{"formula": "stannite Cu2ZnSnSe4", "case": "neutral vacant Cu site, supercell size: 32 atoms", "xc": "SCAN", "calculated gap between the highest occupied and lowest unoccupied levels [eV]": 0.000}
{"formula": "magnesium zinc sulfide (MgZn2S3)", "sg": "P3m1", "case": "(11-20) slab, film thickness 7.7 Å", "xc": "DFT (LDA)", "ionisation energy [eV]": 6.19}
{"formula": "Sn2SSe2Te", "sg": "Pm", "case": "isolated sheet, N = 2 layers", "xc": "r2SCAN+rVV10", "remark": "doubtful: the gap is so narrow that the bands may be crossed or inverted", "calculated direct gap E_g,dir [eV]": 0.287}
{"formula": "indium gallium phosphide (In2GaP3)", "sg": "I-4m2", "case": "(100) slab, film thickness 8.1 Å", "xc": "PET-OMat-S (machine-learned potential)", "E_surf [J/m2]": 0.60}
{"formula": "ZnCdGeSiO6", "sg": "R3", "xc": "GW (G0W0@PBEsol)", "calculated bandgap [eV]": 4.28}
{"formula": "Bi2TeSe2", "sg": "C2/m", "xc": "hybrid DFT (HSE06)", "calculated bandgap [eV]": 0.49, "experiment": "Bi2TeSe2 (alloy, R-3m): band gap 0.25 eV (ARPES at 10-80 K)"}
{"formula": "W2C", "sg": "P-31m", "xc": "DFT (r2SCAN)", "density of states N(E) averaged over approximately E_F ± 0.4 eV [states/eV per atom]": 0.546}
{"formula": "nickel aluminum arsenide (Ni2AlAs)", "sg": "Pmc2_1", "case": "(010) slab, film thickness 16.7 Å", "xc": "DFT-PBEsol", "average nearest-neighbor distance [angstrom]": 2.322, "geometric slab thickness excluding atomic radii [angstrom]": 15.91, "shortest interatomic distance [angstrom]": 2.226}